Simulation summary

compound & symmetry & case & functional & remark & result & measured \\
\hline
B2NP & Amm2, no. 38 & -3% [100] uniaxial strain & PBE+D3(BJ) & - & Voigt–Reuss–Hill shear modulus 76.31 GPa; Hill Young's modulus EH 198.8 GPa; total energy per atom referenced to zero strain 14.18 meV/atom; uniaxial stress σ (positive in tension) -14.63 GPa; isotropic Poisson ratio (VRH) 0.303 & - \\
BN & P-6m2, no. 187 & -4.5% equibiaxial strain in (0001), other strain components zero & non-SCC DFTB+LJ (tight binding) & - & calculated direct band gap 4.071 eV & BN (hexagonal (layered), P63/mmc): smallest direct gap = 6.42 eV (film, 300 K, photocurrent excitation spectroscopy) \\
NiAs-type PtSb & P63/mmc & - & PBEsol+SOC & - & density of states within about 0.2 eV of the Fermi energy 0.454 states/eV per atom; mean Fermi speed 7.047 10⁵ m/s & - \\
AlBP2 & P-4m2 & at 10 GPa & DFT-PBEsol & - & cell volume per atom 14.6 A^3/atom & - \\
altaite (PbTe) & - & P = 2 GPa & DFT-PBEsol & - & lattice parameter along the a axis 6.356 Å; volumetric mass density 8.661 g/cc; mean distance to the closest neighbouring atom 3.178 Å; shortest Pb–X distance (X in the first shell) 3.178 Å; longest Pb bond length in the first coordination shell 3.178 Å; volumetric strain -3.978 % & PbTe (cubic, Fm-3m) at ambient pressure: a = 6.46 Å (298 K), density = 8.2459 g/cm³ \\
Heusler ZrPd2Al & - & - & DFT-PBEsol & without LO-TO splitting & highest-frequency Γ mode without LO–TO splitting 244 cm⁻¹ & - \\
BaMg2As2 & P-3m1 & on the lattice of BaMg2Sb2 & mBJ & - & direction-averaged hole mass mh (harmonic mean) 0.345 m₀ & - \\
AlMoC2 & P-6m2 & - & DFT-PBEsol & - & S-wave velocity of the polycrystalline material 4.123 km/s; Debye temperature from elastic constants 611.8 K & - \\
LiZnN & F-43m & - & DFT-PBEsol & - & Voigt–Reuss–Hill shear modulus 93.76 GPa; Hill Young's modulus EH 226.1 GPa; single-crystal elastic constant C11 293.7 GPa; single-crystal elastic constant C12 45.12 GPa; single-crystal elastic constant C44 77.55 GPa & - \\
rock-salt ScS & Fm-3m & at 7.5 GPa & DFT-PBEsol & - & single-crystal elastic constant C44 37.64 GPa; isotropic Poisson ratio (VRH) 0.288; longitudinal acoustic velocity (polycrystalline average) 7.681 km/s; S-wave velocity of the polycrystalline material 4.192 km/s; Debye temperature from elastic constants 552.0 K & - \\
KNaI2 & P4/mmm & - & PET-OMAD-S (machine-learned potential) & - & alloy formation enthalpy from the Fm-3m parent compounds NaI and KI 27.17 meV/atom & - \\
Nb2VB6 & R-3m & - & PET-OMAD-S (machine-learned potential) & - & E_f -0.76 eV atom⁻¹ & - \\
rock-salt BaTe & Fm-3m & +1.5% uniaxial strain along [110], other dimensions held & HSEsol & - & calculated band-gap energy 2.21 eV & - \\
Na2Te & Fm-3m, no. 225 & - & GW (G0W0@PBE) & - & calculated band-gap energy 3.49 eV & - \\
TaWMo2 & Fm-3m, no. 225 & - & DFT-r2SCAN & without LO-TO splitting & highest-frequency Γ mode without LO–TO splitting 238 cm⁻¹ & - \\
HfSiC2 & R3m, no. 160 & +0.5% isotropic strain within the (0001) plane & MACE-MPA-0 (machine-learned potential) & - & cell volume per atom 13.5 A^3/atom & - \\